Computed values

| Compound | Symmetry | Case | Method | Result | observed |
|---|---|---|---|---|---|
| GeSi3O8 | Immm | +2.25% shear strain between [010] and [100] | PBE0@PBE | theoretical band gap 6.66 eV | - |
| LaB6 | Pm-3m | on the lattice of YB6 | PET-MAD-S 1.6 (machine-learned potential) | longitudinal speed of sound in a polycrystal 7.902 km/s; transverse speed of sound in a polycrystal 4.797 km/s; elastic Debye temperature 742.0 K | unstrained LaB6 (Pm-3m): Debye temperature 491 K (single crystal, overall value for both sublattices, single-crystal X-ray diffraction) |
| BaSrHf2O6 | Fm-3m | - | SevenNet-l3i5 (machine-learned potential) | lowest optical phonon at the zone centre (negative if imaginary) -107.7 cm⁻¹ | - |
| monoclinic ZrO2 | P21/c | -0.75% biaxial strain in the (010) plane | LDA | theoretical smallest direct gap 3.764 eV | unstrained ZrO2 (monoclinic, P21/c): smallest direct gap 5.3 eV (electron energy loss spectroscopy) |